| formula | space group | system | functional | result | experiment |
|---|---|---|---|---|---|
| AgICl$_{6}$ | Fm-3m | - | PBEsol | arithmetic mean of the Voigt and Reuss shear moduli 9.49 GPa; Young's modulus (Voigt–Reuss–Hill average) 25.91 GPa; second-order elastic constant C$_{11}$ 60.21 GPa; second-order elastic constant C$_{12}$ 17.94 GPa; second-order elastic constant C$_{44}$ 5.18 GPa; polycrystalline Poisson's ratio ν (Hill average) 0.365 | - |
| Heusler Co$_{2}$MnSi | Fm-3m | - | LAK | calculated electronic band gap 0.00 eV | band gap 0 eV (full-Heusler, metallic, no gap) |
| GaTlMg$_{2}$Li$_{2}$O$_{6}$ | C2 | +0.75% biaxial strain in the (001) plane | PBEsol | calculated electronic band gap 1.64 eV | - |
| PbGe$_{7}$ | R3 | - | WC | density of states within about 0.2 eV of the Fermi energy 0.281 states/eV per atom | - |
| Tl$_{2}$KRbBr$_{2}$Cl$_{2}$ | P2/m | - | PET-MAD-S 1.6 (machine-learned potential) | ΔH$_{f}$ -1.64 eV per atom | - |
| AuScS$_{2}$ | P3m1 | - | RPA@r2SCAN | energy difference ΔE with respect to the R-3m phase 141.4 meV/atom | - |
| MgNb2O6 | C2/m | - | MACE-MPA-0 (machine-learned potential) | B$_{0}$ 101 GPa | - |
| nickel monoboride | Cmcm | - | HSEsol | density of states within about 0.2 eV of the Fermi energy 0.187 states/eV per atom; mean Fermi speed 6.855 10⁵ m/s | - |
| AlGaB$_{2}$N$_{4}$ | Amm2 | +1.6% biaxial strain in the (001) plane, other dimensions held | OFR2 | energy difference ΔE with respect to the unstrained lattice 7.019 meV/atom; mean in-plane stress (negative in compression) 8.751 GPa | - |
| kesterite Cu2ZnGeS4 | I-4 | - | DD-PBE0+SOC | calculated electronic band gap 1.67 eV | band gap 2.25 eV (single crystal, spectroscopic ellipsometry at room temperature) |
| HgBeGeSe$_{4}$ | I-4 | - | r2SCAN | calculated smallest direct gap 1.241 eV | - |
| TlKH$_{2}$Cl$_{4}$ | I422 | - | B3LYP | cell volume per atom 26.5 Å³ per atom | - |
| 1T-titanium(IV) sulfide | - | +3.6% shear strain between [1-100] and [11-20] | HSE06+D3(BJ) | energy difference ΔE with respect to the unstrained lattice 5.187 meV/atom; shearing stress 2.564 GPa | - |
| 2H-molybdenum(IV) telluride | P6$_{3}$/mmc | +1% uniaxial strain along [0001] | r2SCAN+rVV10+SOC | energy difference ΔE with respect to the unstrained lattice 0.316 meV/atom; uniaxial stress (tension positive) 0.385 GPa | - |
| Cu2YGaS4 | I-4 | - | PBEsol | cell volume per atom 20.3 Å³ per atom | - |
| Y2CuZnAs2O2 | P-4m2 | - | BEEF-vdW | ΔH$_{f}$ -1.80 eV per atom | - |